PBE+U gives VFe2As3O12 (Cmm2, orthorhombic) a net spin moment of 0.11 μB/atom.
PBE predicts that a 2D form of Co2CuI6 (remark: doubtful) has a net spin moment of 0.15 μB/atom.
PBE gives BaSr2Ru3O9 (P4/mmm) a net spin moment of 0.38 μB/atom.
r2SCAN predicts that NiCoB (Ima2, orthorhombic) has a net spin moment of 0.50 μB/atom.
PBE+U predicts that Gd3Si2O8Cl (C2/c, monoclinic) has a net spin moment of 1.50 μB/atom.
When unstrained Fe0.5Ni0.5 (alloy, Fm-3m) is measured, the saturation moment per atom is 1.65 μB (magnetisation). r2SCAN predicts that L10 FeNi (-0.75% uniaxial strain along [001]) has a net spin moment of 1.78 μB/atom.
As measured, unstrained CoCr2O4 (spinel, Fd-3m) has a saturation moment per atom of 0.0257 μB (0 K). PBEsol gives spinel CoCr2O4 (Fd-3m) (-0.8% biaxial strain in the (001) plane) a net spin moment of 1.28 μB/atom.
PBEsol predicts that CrMgPBr (Pmm2, orthorhombic) (+1.5% shear strain between [010] and [001]) has a net spin moment of 1.00 μB/atom.
LDA gives AlCuNiTi (P4mm, tetragonal) (+2.4% biaxial strain in the (001) plane, other dimensions held) a net spin moment of 0.00 μB/atom.
PBEsol predicts that defect chalcopyrite manganese thiogallate (spins ferromagnetic) has a net spin moment of 0.71 μB/atom.
PBE gives Al9Ni3Sr2 (Cmcm, orthorhombic) a net spin moment of 0.00 μB/atom.
LDA predicts that Fe2PtPd (I4/mmm) has a net spin moment of 1.61 μB/atom.
PBE gives Sc2Fe2In (P4/mbm) a net spin moment of 0.66 μB/atom.
PBE gives GdLaO2S (P3m1, trigonal) (-3% uniaxial strain along [11-20]) a net spin moment of 1.40 μB/atom.
r2SCAN predicts that L10 GaMn (at 3 GPa) has a net spin moment of 1.41 μB/atom.
PW91 gives Co2PCl (P-4m2) a net spin moment of 0.35 μB/atom.
r2SCAN gives RuSn2Ba3O9 (P-3m1, trigonal) a net spin moment of 0.13 μB/atom.
HSE06 gives GaCr3P (Pm-3m, cubic) a net spin moment of 1.85 μB/atom.
r2SCAN predicts that Fe2Mn (P-3m1, trigonal) has a net spin moment of 1.90 μB/atom.
PBE gives Co7Fe9 (Pm-3m, cubic) (-0.8% uniaxial strain along [110]) a net spin moment of 2.29 μB/atom.
As measured, Co (Fm-3m) has a saturation moment per atom of 1.7 μB (fcc, approximate value). PBEsol predicts that fcc cobalt has a net spin moment of 1.58 μB/atom.
rev-vdW-DF2 gives ordered VS0.5Te1.5 (P-3m1, trigonal) (on the lattice of Mo2STe3) a net spin moment of 0.24 μB/atom.
r2SCAN gives Ni2IrFe (Pmm2, orthorhombic) (at 12 GPa) a net spin moment of 1.25 μB/atom.
LDA gives FeNaKF4 (I4mm, tetragonal) a net spin moment of 0.00 μB/atom.
PBE gives ordered Zr0.75Ti0.25Mn2 (P3m1, trigonal) a net spin moment of 0.38 μB/atom.
PBEsol predicts that Fe2Sr3O5 (Immm, orthorhombic) (-0.5% biaxial strain in the (001) plane) (remark: doubtful) has a net spin moment of 0.50 μB/atom.
PBE predicts that Co2IrRu (C2/m, monoclinic) (+1.6% uniaxial strain along [010], other dimensions held) (remark: doubtful) has a net spin moment of 0.68 μB/atom.
r2SCAN gives VMnO3 (R-3, rhombohedral) (at 3 GPa) a net spin moment of 0.80 μB/atom.
PBEsol predicts that MnTiO3 (manganese titanate) (R3c, rhombohedral) (at 2.5 GPa) has a net spin moment of 1.00 μB/atom.
PBEsol gives HfCoNa2O4 (C2/m, monoclinic) a net spin moment of 0.38 μB/atom.
In experiments on unstrained VFeCoGe (alloy, Im-3m), the saturation moment per atom is 0.4481 μB (100 K, magnetization isotherm to 3 T). PBE predicts that VFeCoGe (F-43m) (-1.5% uniaxial strain along [111]) has a net spin moment of 0.49 μB/atom.
PBEsol predicts that CoZnSiO4 (Imma) (+2% biaxial strain in the (100) plane) has a net spin moment of 0.00 μB/atom.